First-principles data

Calculations on the Al2Si2O7(001) surface in C2/c, monoclinic (4.4 Å thin film) with GGA-PBEsol yield a valence band maximum below the vacuum level of 6.31 eV.
Calculations on the (010) surface of SnSiO4 in Cmmm (6.4 Å film) with HSE06@PBE yield a valence band maximum below the vacuum level of 8.84 eV.
Calculations on the (11-20) surface of AlGa2As3 in P3m1 (10.0 Å film) with r²SCAN+D3(BJ) yield a valence band maximum below the vacuum level of 5.32 eV.
Calculations on the ordered Cs0.5Rb0.5H(11-20) surface in R-3m, rhombohedral (6.6 Å thin film) with PBE+D3(BJ) yield a valence band maximum below the vacuum level of 2.58 eV.
With DFT-LDA, we obtain for the (110) surface of YScInN3 in I4mm (9.4 Å film) a valence band maximum below the vacuum level of 4.06 eV.
Calculations on the Cs3BrI2(100) surface in Cmmm, orthorhombic (15.7 Å thin film) with GGA-PBE yield a valence band maximum below the vacuum level of 4.77 eV.
Calculations on the (100) face of SnCd2F6 (tin cadmium fluoride) in I4/mmm, tetragonal (5.9 Å thin film) with HSE06@PBE yield a valence band maximum below the vacuum level of 6.66 eV.
Calculations on the ordered Hg0.5Zn0.5Te(11-20) surface in R3m, rhombohedral (4.4 Å thin film) with r²SCAN yield a valence band maximum below the vacuum level of 5.44 eV.
Calculations on a sheet of Sb2Te3 in R-3m (3 layers) with PBE+D3(BJ) yield a valence band maximum below the vacuum level of 4.56 eV.
With r²SCAN+D3(BJ)-ATM, we obtain for the In4AlN2Sb3(11-20) surface in R3m, rhombohedral (6.2 Å thin film) a valence band maximum below the vacuum level of 4.76 eV.
With rev-vdW-DF2, we obtain for a nanosheet of MoSeTe in P-3m1, trigonal (number of layers: 1) (remark: doubtful) a valence band maximum below the vacuum level of 4.96 eV.
Calculations on the zinc-blende Sn0.5Ge0.5(110) surface (H-terminated 8.8 Å slab) with rev-vdW-DF2 yield a valence band maximum below the vacuum level of 4.68 eV.
Calculations on a sheet of WMoO6 in Pm (2 layers) with SCAN (remark: doubtful) yield a valence band maximum below the vacuum level of 8.07 eV.
With GGA-PBE, we obtain for gallium substituting for mercury (GaHg) in a sheet of mercuric sulfate (HgSO4) (1 of 4 replaced) (remark: doubtful) a valence band maximum below the vacuum level of 6.55 eV.
With HSEsol, we obtain for the (11-20) surface of Al2NP in P3m1 (7.0 Å film) a valence band maximum below the vacuum level of 5.84 eV.
Calculations on the rutile-type silicon dioxide(100) surface (4.2 Å thin film) with optB88-vdW yield a valence band maximum below the vacuum level of 9.07 eV. Experiment gives SiO2 (amorphous) an ionisation energy of 9.4 eV.
Calculations on a nanosheet of α-platinum(IV) oxide in P63mc, hexagonal (N = 3 layers) with PBE0@PBE (remark: doubtful) yield a valence band maximum below the vacuum level of 8.53 eV.
With HSEsol, we obtain for the 2H-copper gallium oxide(11-20) surface (7.4 Å thin film) a valence band maximum below the vacuum level of 5.72 eV.
Calculations on a nanosheet of CdCl2-type cadmium(II) bromide in R-3m, rhombohedral (N = 2 layers) with PBE+D3(BJ) yield a valence band maximum below the vacuum level of 7.18 eV.
Calculations on a sheet of 4H-CdI2 in P63mc (3 layers) with PBE+D3(BJ) yield a valence band maximum below the vacuum level of 6.25 eV.
With r²SCAN, we obtain for the cubic boron nitride(110) surface (11.5 Å thin film) a valence band maximum below the vacuum level of 6.92 eV.
With GGA-PBE, we obtain for the (010) face of MgLa2TiO6 (magnesium lanthanum titanium oxide) in P21/c, monoclinic (5.6 Å thin film) a valence band maximum below the vacuum level of 5.19 eV.
With HSE06@PBE, we obtain for the (11-20) face of zinc silicon nitride (ZnSiN2) in R3m, rhombohedral (9.2 Å thin film) a valence band maximum below the vacuum level of 6.41 eV.
Calculations on the (11-20) surface of alpha-LiAlO2 in R-3m (5.6 Å film) with r²SCAN+D4 yield a valence band maximum below the vacuum level of 6.19 eV.
With GGA-PBE, we obtain for a thin (10-10)-oriented layer of cadmium selenide (CdSe) (ca. 11 Å thick, outermost selenium exchanged for tellurium) a valence band maximum below the vacuum level of 5.03 eV.
With HSE, we obtain for a thin (001)-oriented layer of hafnium dioxide (HfO2) (ca. 8 Å thick, outermost oxygen exchanged for sulfur) a valence band maximum below the vacuum level of 7.29 eV.
Calculations on a thin (001)-oriented layer of cesium chloride (CsCl) (roughly 14 angstroms thick) with optB88-vdW yield a valence band maximum below the vacuum level of 5.98 eV.
Calculations on a nanosheet of SnGeSeS with GGA-PBEsol yield a valence band maximum below the vacuum level of 4.82 eV.
With HSE06@PBE, we obtain for the Al2Ga2P2AsSb(010) surface in Cm, monoclinic (6.0 Å thin film) (remark: doubtful: the step to a band edge, which was taken from another method's bands, may not hold here) a valence band maximum below the vacuum level of 5.54 eV.
With GGA-PBEsol, we obtain for the Ga2AlP2As(100) surface in I-4m2, tetragonal (7.8 Å thin film) a valence band maximum below the vacuum level of 5.29 eV.
Calculations on a nanosheet of antimony(III) selenide (Sb2Se3) in Pnma, orthorhombic (N = 4 layers) with PBE+D3(BJ) yield a valence band maximum below the vacuum level of 4.98 eV. In experiments on Sb2Se3 (orthorhombic, Pbnm setting, Pnma), the ionisation energy is 5.13 eV ((100) face, XPS valence band edge and secondary electron cut-off).
Calculations on a nanosheet of ordered PtS0.25Se1.75 in Pm, monoclinic (N = 2 layers) with DFT-LDA (remark: doubtful) yield a valence band maximum below the vacuum level of 5.43 eV.